Calculations on Fe₂PtNi₅ [P4/mmm] (+1% [001] uniaxial strain) with LDA yield a magnetization M of 1.15 μB/atom.
Calculations on CaSnZr₂O₆ [P4/mmm] with r2SCAN yield an E_form of -2.94 eV/atom.
Calculations on Hf₃Nb₂N₅ [R-3m] with PET-OMat-S (machine-learned potential) yield a bulk elastic modulus of 262 GPa.
Calculations on delta′-dititanium nitride with PET-OMAD-S (machine-learned potential) yield an average volume per atom of 12.3 Å³ per atom. When it is measured, the volume is 12.58 Å³/atom (diffraction).
With PBE, we obtain for AlTaO4 [I-4m2] (-3% biaxial strain in the (001) plane, other dimensions held) a min. optical phonon freq. at Γ (imag. as negative) of 161.2 1/cm, a mean electronic dielectric constant ε_∞ of 4.403, a n_∞ (orientational average) of 2.098 and a birefringence (n_e − n_o) of 0.021.
With SCAN, we obtain for HfZrNbN₃ [P-3m1] (ordered, space group P-3m1, 33% unlike pairs) (remark: doubtful: it includes the strain energy of another functional's geometry) an E_form of -1.68 eV/atom.
With PET-OMat-S (machine-learned potential), we obtain for ThRu₂Si₂ [I4/mmm] (remark: without LO-TO splitting) an ω_max(Γ) of 379 1/cm.
Calculations on Au₂WS₄ [Ima2] with PET-MAD-S 1.6 (machine-learned potential) (remark: doubtful: it includes the strain energy of another functional's geometry) yield an energy difference ΔE with respect to the P-42m ordered configuration of 193.7 meV atom⁻¹.
With r2SCAN, we obtain for GeSi₅N₈ [Pm] (under biaxial strain of -2% in the (010) plane) a hole conductivity effective mass (directional harmonic mean) of 1.003 m_0, a strain energy per atom of 15.94 meV atom⁻¹ and a mean in-plane stress (negative in compression) of -11.67 GPa.
Calculations on Ge₂STe [P4/mmm] with CHGNet 0.3.0 (machine-learned potential) yield a min. optical phonon freq. at Γ (imag. as negative) of -237.5 1/cm.
With PBEsol, we obtain for Ca₂In₃As₃ [P4mm] a lattice constant a of 4.424 Å, a cell length c of 9.466 Å, a mass density of 5.820 g cm⁻³ and a nearest-neighbor distance averaged over all atoms of 2.968 Å.
With PBE, we obtain for Mn₃Ir [P6₃/mmc] (uniaxial [1-100] strain of +4.5%, laterally clamped) a DOS within ~0.2 eV of E_F of 1.133 states/eV per atom, a strain energy per atom of 31.13 meV atom⁻¹ and a uniaxial stress (tension positive) of 18.27 GPa.